First-principles data

Q: What does DFT-PBE give for tetragonal Hf₂Ti₃N₅ [#139]?
A: The volume per atom is 11 Å³ per atom.

Task: estimate the MEAM (force field) result for rhombohedral Ni₃Fe [#166].
Answer: volume per atom 11 Å³ per atom
Experimentally, Ni3Fe (Pm-3m) has a volume of 11.14 Å³/atom (diffraction).

Task: estimate the DFT-r2SCAN result for trigonal SnC [#156].
Answer: volume per atom 16 Å³ per atom

Q: What does PET-OMAD-S (machine-learned potential) give for monoclinic Pb₆S₅Se [#12] (at 2 GPa)?
A: The volume per atom is 25 Å³ per atom.

Task: estimate the PET-MAD-S 1.6 (machine-learned potential) result for K2ZrWO6 [P4/mmm] (-2.4% biaxial strain in the (100) plane).
Answer: volume per atom 13 Å³ per atom

Q: What does PBEsol+D3(BJ) give for LuGaO3 [P63/mmc]?
A: The volume per atom is 12 Å³ per atom.

Q: What does DFT-PBEsol give for ZrAuSiAs [P4/nmm]?
A: The volume per atom is 18 Å³ per atom.

Task: estimate the DFT-PBEsol result for trigonal Ni₂AgInBi [#156].
Answer: volume per atom 18 Å³ per atom